According to DFT (PBEsol), rhombohedral BeCu (space group R-3m) has an average volume per atom of 9.5 Å3/atom. As measured, BeCu (Pm-3m) has a volume of 9.82 Å³/atom (diffraction). At the DFT (r2SCAN) level, monoclinic C6MoNb3Ti2 (space group C2/m) shows an average volume per atom of 10.7 Å3/atom. According to DFT (r2SCAN), hexagonal O3SnTi (space group P6322) has an average volume per atom of 16.1 Å3/atom. At the r2SCAN+rVV10 level, In2SnTe3 (space group P-3m1) shows an average volume per atom of 30.5 Å3/atom. According to DFT (PBEsol), orthorhombic BTaW (space group Ima2) has an average volume per atom of 12.7 Å3/atom. At the DFT (r2SCAN) level, AuBr (space group P4/nmm) shows an average volume per atom of 26.8 Å3/atom. Measurements on AuBr (I41/amd) find a volume of 27.85 Å³/atom (diffraction). According to DFT (r2SCAN), LaGd4Y3O8Te2F4 (space group P4mm) has an average volume per atom of 16.6 Å3/atom. According to hybrid DFT (HSE06), tetragonal AgAlMg2Te4 (space group I-4) has an average volume per atom of 32.3 Å3/atom. At the DFT (r2SCAN) level, orthorhombic Ag2S3Si (space group Cmc21) shows an average volume per atom of 21.3 Å3/atom. At the DFT (r2SCAN) level, tetragonal Mg6Pd3Sn (space group P4/mmm) shows an average volume per atom of 18.4 Å3/atom. According to DFT (r2SCAN), orthorhombic Al4Ge2Mn3 (space group Fdd2) has an average volume per atom of 14.1 Å3/atom. According to r2SCAN+U, Li2TiO3 (space group Cmc21) has an average volume per atom of 11.1 Å3/atom. Measurements on Li2TiO3 (C2/c) find a volume of 8.86 Å³/atom (diffraction).